Task: estimate the Boltzmann equation in r²SCAN result for AuScO2 [R-3m, no. 166] (temperature: 300).
Answer: mean lattice thermal conductivity at 300 K by the Boltzmann equation in r2SCAN 17.66 W/(m K), lattice thermal conductivity in its worst direction at 300 K by the Boltzmann equation in r2SCAN 15.47 W/(m K), ratio of the best direction's lattice thermal conductivity to the worst's at 300 K by the Boltzmann equation in r2SCAN 1.42, mean width of the phonons, as a share of their frequency, at 300 K by the Boltzmann equation in r2SCAN 1.65 % and share of the lattice thermal conductivity that is tunnelling between modes at 300 K by the Boltzmann equation in r2SCAN 0.81 %

Q: What does r²SCAN+U give for Na2BiNi2V3O12 [I41/acd]?
A: The density is 5.00 g/cm³ and the energy above competing phases is -21 meV/atom.

Task: estimate the r²SCAN+U result for orthorhombic LaTiO3 [Pnma].
Answer: volume 13 Å³/atom
In the lab, it shows a volume of 12.52 Å³/atom (diffraction).

Task: estimate the HSE result for CdGeSb2Te4I2 [P-3m1, no. 164].
Answer: theoretical least direct gap 1.11 eV